Calculated properties

zinc-blende GeSi (F-43m) / r²SCAN (remark: without LO-TO splitting) / highest-frequency Γ mode without LO–TO splitting 416 cm⁻¹ [lab value: Si0.5Ge0.5 (diamond-type random alloy, Fd-3m): highest zone-centre phonon 490 cm⁻¹ (film, 300 K, Raman scattering)]
fergusonite lutetium orthoniobate (No. 15) / Boltzmann equation in r2SCAN / relative coherence contribution to the lattice thermal conductivity at room temperature (BTE, r2SCAN) 8.41 % / lattice thermal conductivity anisotropy ratio κ$_{max}$/κ$_{min}$ at room temperature (BTE, r2SCAN) 1.37 / minimum principal component of κ$_{ph}$(300 K) from the BTE at the r²SCAN level 4.04 W m⁻¹ K⁻¹ / mean phonon Γ/ω at room temperature (r2SCAN BTE) 2.54 % / r²SCAN-calculated mean κ$_{ph}$ at room temperature 5 W m⁻¹ K⁻¹
Ca$_3$PbSe$_4$ (No. 166), temperature: 300 / Boltzmann equation in r2SCAN / directionally averaged lattice thermal conductivity κ$_L$ at room temperature from the r2SCAN phonon BTE 2.22 W m⁻¹ K⁻¹ / r2SCAN phonon thermal conductivity κ$_{ph}$ in the direction of poorest heat conduction at room temperature 1.71 W m⁻¹ K⁻¹ / lattice thermal conductivity anisotropy ratio κ$_{max}$/κ$_{min}$ at room temperature (BTE, r2SCAN) 1.45 / mean phonon Γ/ω at room temperature (r2SCAN BTE) 2.14 % / relative coherence contribution to the lattice thermal conductivity at room temperature (BTE, r2SCAN) 9.74 %
Pr$_2$NiTiO$_6$ (No. 14) / Meep, on r2SCAN+U with the gap of HSE06 / WGP extinction ratio at λ = 193 nm 30.0 dB / TM transmittance of the wire grid at 193 nm 27 %
YRh$_3$In$_2$ (No. 164) / r²SCAN / magnetization M 0.00 Bohr magnetons per atom
ilmenite-type manganese metatitanate (01$\bar{1}$2) surface / r2SCAN+U / surface formation energy 1.18 J/m^2
La3IrSn (Pnma), (201) surface / r²SCAN / surface formation energy 0.81 J/m^2
GeSb$_4$S$_4$ (No. 164) / optB86b-vdW / ΔH$_f$ -0.19 eV atom⁻¹
NbNi$_5$Cu$_2$ (No. 139) / linear response in r2SCAN / r2SCAN e-ph coupling parameter λ (incl. SOC correction, if any) 0.12
silicon monotelluride (No. 36) / Boltzmann equation in r2SCAN+rVV10 / relative coherence contribution to the lattice thermal conductivity at room temperature (BTE, r2SCAN) 0.00 % / ratio of the largest to the smallest principal lattice thermal conductivity at room temperature in r2SCAN with van der Waals interactions 8.8 / minimum principal component of κ$_{ph}$(300 K) from the BTE at the r²SCAN level 1.58 W m⁻¹ K⁻¹ / r2SCAN+vdW average phonon linewidth-to-frequency ratio at room temperature 0.8 % / directionally averaged lattice thermal conductivity κ$_L$ at room temperature from the r2SCAN phonon BTE 9.54 W m⁻¹ K⁻¹
NiIn4Sn4 (Cmmm), (151) surface, no spin / r2SCAN+rVV10 / surface formation energy 0.52 J/m^2
α-thorium(IV) silicate / r²SCAN / highest directional κ$_L$ at room temperature (r2SCAN) 17.77 W m⁻¹ K⁻¹
germanium disulphide (No. 122) / a photodiode's simulation (drift-diffusion, with HSE06's gap and AMSET on r2SCAN's bands) / photodetector bandwidth 3.55 GHz / bandwidth-efficiency product (BEP) 3.55 GHz / photodiode saturation current density 283.1 A/cm² / quantum efficiency under 213 nm illumination 100 %
monoclinic yttrium oxytungstate / r2SCAN's bands fitted to HSE06's (with spin-orbit coupling) / E$_g$ of the adopted band structure in HSE06 with spin-orbit interaction 4.88 eV
DyICl2 (C2/m) / r2SCAN+rVV10 / ΔH$_f$ -2.32 eV atom⁻¹
Zn$_2$Ga$_2$O$_5$ (No. 160) / r²SCAN / shear elastic modulus 53 GPa / Young's modulus of elasticity 145 GPa